{"formula": "AlHfIrMg", "sg": "F-43m", "xc": "SCAN", "DOS near EF (about ±0.2 eV) [states/eV per atom]": 0.182, "Fermi-surface average of vF [10⁵ m/s]": 3.182}
{"formula": "MnNiTaTi", "sg": "F-43m", "xc": "r²SCAN+SOC", "volume per atom [Å³ per atom]": 13.7}
{"formula": "scheelite-type BaMoO4", "sg": "I41/a", "xc": "PET-OMAD-S (machine-learned potential)", "elastic stiffness c44 [GPa]": 26.46, "maximum zone-centre vibrational frequency of the computational cell [cm-1]": 877.0, "ν_VRH": 0.323, "vL (polycrystal) [km/s]": 4.289, "polycrystalline shear wave velocity [km/s]": 2.195, "Debye temperature (elastic) [K]": 287.9, "observed": "Debye temperature = 295 K (calorimetric, relaxation calorimetry at very low temperatures)"}
{"formula": "Fe2GaV", "sg": "Fm-3m", "case": "-2.25% biaxial strain in the (001) plane", "xc": "r²SCAN+SOC", "DOS near EF (about ±0.2 eV) [states/eV per atom]": 0.054, "strain-induced change in total energy [meV atom⁻¹]": 17.20, "mean in-plane stress σ∥ (positive = tensile) [GPa]": -10.99}
{"formula": "MnCo5Ni2", "sg": "I4/mmm", "xc": "PBEsol+DMFT", "maximum long-time d-shell magnetic moment in the paramagnetic phase [μ_B]": 3.203, "largest equal-time local magnetic moment of any d shell [μ_B]": 3.442}
{"formula": "AgPtZr4", "sg": "P4/mmm", "xc": "rev-vdW-DF2", "DOS near EF (about ±0.4 eV) [states/eV per atom]": 0.667}
{"formula": "CMgTi2", "sg": "R-3m", "xc": "PET-OMAD-S (machine-learned potential)", "B0 [GPa]": 91}
{"formula": "ordered Mg0.5Hg0.5S", "sg": "I41/amd", "xc": "MS2", "remark": "doubtful: it includes the strain energy of another functional's geometry", "ΔHf [eV per atom]": -0.76}
{"formula": "AlF6LiRb2", "sg": "Fm-3m", "xc": "HSE06 hybrid DFT", "volume per atom [Å³ per atom]": 13.5}
{"formula": "AlInLi2S3Se", "sg": "P1", "xc": "PET-OMat-S (machine-learned potential)", "ΔHf [eV per atom]": -1.09}
{"formula": "Hf6N2O", "sg": "P-31m", "case": "under 7.5 GPa pressure", "xc": "HISS", "volume per atom [Å³ per atom]": 14.7}
{"formula": "Sr4Zn", "sg": "Pm-3m", "case": "on the lattice of Sr4Ag", "xc": "DFT-LDA", "remark": "doubtful", "DOS near EF (about ±0.2 eV) [states/eV per atom]": 1.488}